Calculated properties

C3H3BrN2O3 (space group P2_1/m) | rVV10 | GH 6.79 GPa | E_VRH 17.60 GPa | Hill-averaged Poisson ratio 0.296
Hf-Mn-Au compound HfMnAu6 (space group C2/m), +3.6% uniaxial deformation along [010] | r²SCAN | near-Fermi-level density of states (DOS, window half-width ≈ 0.2 eV) 0.360 states/eV per atom | spin polarization ratio near the Fermi energy -8.34 % | largest local spin magnetic moment μ_spin 4.434 μB | strain energy Es 4.237 meV per atom | uniaxial stress (+ tensile, − compressive) 2.364 GPa
Pd8AuGe2 (palladium gold germanide) (space group C2/m) | HSE06 | near-Fermi-level density of states (DOS, window half-width ≈ 0.4 eV) 0.288 states/eV per atom
CdZn4Se2Te3 (space group C2/m), at 1.5 GPa | HSEsol | calculated electronic band gap 0.0 eV
Ti2Au2C (titanium gold carbide) (space group R-3m) | r²SCAN | incompressibility 156 GPa
Sn6Pb5Si5 (tin lead silicide) (space group P3m1), constrained to the Sn6Ge5Si5 lattice | r²SCAN | near-Fermi-level density of states (DOS, window half-width ≈ 0.4 eV) 0.191 states/eV per atom
In2AlP2As (space group Cm) | HSE06 | calculated electronic band gap 1.7 eV
V8Ga4BC3 (space group R3m), (0001) in-plane biaxial strain of -1.6% | r²SCAN | a-axis lattice constant 5.729 angstrom | c-axis lattice parameter 19.67 angstrom | ρ 6.535 g/cm³ | nearest-neighbor distance averaged over all atoms 2.177 angstrom | shortest bond length from Ga to its first coordination sphere 2.682 angstrom | longest Ga–X distance (X = first-shell neighbor) 3.267 angstrom
CO2 (space group P42/mnm) | DD-RSH-CAM | calculated electronic band gap 12.4 eV
MgInGaSiO6 (space group R3) | MACE-MPA-0 (machine-learned potential) | average volume per atom 10 Å^3/atom
Ta-W-Nb-Mo compound Ta2W6NbMo (space group Amm2) | MACE-MPA-0 (machine-learned potential) | average volume per atom 17 Å^3/atom
Cu2SnTe3 (copper tin telluride) (space group Cc), ordered P1 structure | PBEsol | near-Fermi-level density of states (DOS, window half-width ≈ 0.4 eV) 0.252 states/eV per atom | relative energy E_rel (reference: Imm2 ordering) 0.963 meV per atom
C4H5IN2O (space group P-1), (010) in-plane biaxial strain of -3% | r²SCAN+D3(BJ)-ATM | average volume per atom 11 Å^3/atom; vs measured: unstrained C4H5IN2O (P-1): volume = 12.42 Å³/atom (296 K, diffraction)
ZnCu2O3 (zinc copper oxide) (space group Cmmm) | PBEsol | E_form -0.6 eV atom⁻¹
HgZnTe2 (space group P63mc) | PBEsol | GH 16.90 GPa | E_VRH 45.00 GPa | C11 66.54 GPa | C12 35.58 GPa | C13 29.03 GPa | C33 80.39 GPa
BaSrIrMg (space group R3m), -1.2% biaxial strain in the (0001) plane | MACE-MPA-0 (machine-learned potential) | average volume per atom 36 Å^3/atom
Cs3RhF6 (space group R-3) | PET-MAD-S 1.6 (machine-learned potential) | wavenumber of the lowest-lying optical phonon at the Brillouin zone centre (negative if imaginary) 51.26 cm⁻¹
BaSbH (space group P1) | r²SCAN | hole conductivity effective mass (directional harmonic mean) 0.566 m0
ZnPbH6 (zinc lead hydride) (space group R-3m) | PET-OMat-S (machine-learned potential) | C11 51.76 GPa | C12 56.16 GPa | C13 25.31 GPa | C33 58.82 GPa | C44 19.05 GPa
TiPtCo2Si4 (titanium platinum cobalt silicide) (space group Pm) | MACE-MPA-0 (machine-learned potential) | incompressibility 154 GPa
Bi2MnAlO6 (space group P4/mmm) | r²SCAN | reflectance (589 nm) 21.31 % | refractive index at 589 nm 2.714 | k at 589 nm 0.039 | refractive index at 193 nm 2.031 | k at 193 nm 2.066
Na4ZnP2 (sodium zinc phosphide) (space group R-3m) | r²SCAN | average volume per atom 25 Å^3/atom
CsH (cesium hydride) (space group Pm-3m), (111) in-plane biaxial strain of +2% | WC | CBM effective mass 0.39 m0
Rh-Ga compound RhGa2 (space group P4/mmm) | WC | near-Fermi-level density of states (DOS, window half-width ≈ 0.2 eV) 0.489 states/eV per atom | average Fermi velocity 6.515 10⁵ m/s